According to MACE-MPA-0 (machine-learned potential), TiSrO3 [Imma, orthorhombic] (-0.8% biaxial strain in the (001) plane) has a volume per atom of 12 A^3/atom. Experiment gives unstrained TiSrO3 (Pm-3m) a volume of 11.91 Å³/atom (diffraction).
According to DFT-r2SCAN, SnZrBa2O6 [P4/mmm, tetragonal] (remark: doubtful) has a directionally averaged hole effective mass (harmonic mean) of 1.259 mₑ.
At the SevenNet-l3i5 (machine-learned potential) level, Sr2BaO3 [P-3m1, trigonal] (-2% uniaxial strain along [0001]) (remark: without LO-TO splitting) shows a highest Γ-point phonon frequency of 400 cm^-1.
At the PET-MAD-S 1.6 (machine-learned potential) level, TaSn2WS8 [P3m1, trigonal] (remark: doubtful: it includes the strain energy of another functional's geometry) shows a formation energy of -0.6 eV/atom.
According to DFT-PBE, TiZr2HfSi4 [Pm, monoclinic] (+3% biaxial strain in the (001) plane) has a computed VBM–CBM gap of 0.0 eV.
According to rev-vdW-DF2, Bi2Pb2Se5 [P-3m1, trigonal] (+1% biaxial strain in the (0001) plane) has a lattice constant a of 4.289 angstrom, a cell parameter along the c axis of 16.57 angstrom, a volumetric mass density of 7.719 g/cm3, an avg. NN distance rNN of 2.989 angstrom, a shortest Pb–X distance (X in the first shell) of 3.065 angstrom and a maximum distance from Pb to its first-shell neighbors of 3.076 angstrom. Measurements on unstrained Bi2Pb2Se5 (Bi2Pb2Se5 type, P-3m1) find a = 4.22, c = 16.42 Å.
According to DFT-r2SCAN, Ru4GeSi3 [R3, rhombohedral] has a lattice constant a of 6.685 angstrom, a cell parameter along the c axis of 8.293 angstrom, a volumetric mass density of 8.709 g/cm3 and an avg. NN distance rNN of 2.397 angstrom.
At the SevenNet-l3i5 (machine-learned potential) level, face-centered cubic Ru shows a volume per atom of 14 A^3/atom. Measurements on Ru (P63/mmc) find a volume of 13.57 Å³/atom (diffraction).
According to DFT-r2SCAN, Nb2CSi [R-3m, rhombohedral] (on the lattice of Mo2CSi) has a near-Fermi-level density of states (DOS, window half-width ≈ 0.2 eV) of 0.652 states/eV per atom and an average Fermi velocity of 5.159 10⁵ m/s.
According to rVV10, NbSiC2 [P6_3mc, hexagonal] (on the lattice of TiSiC2) has a near-Fermi-level density of states (DOS, window half-width ≈ 0.2 eV) of 0.374 states/eV per atom.
According to DFT-PBE, ZnSiO3 [Cm, monoclinic] has a conduction-band effective mass of 0.32 mₑ.
At the DFT (LDA) level, AlIn5PSb5 [Cm, monoclinic] (+2% uniaxial strain along [100]) shows a maximum distance from P to its first-shell neighbors of 2.625 angstrom and a ⟨ε⊥⟩ of -0.670 %.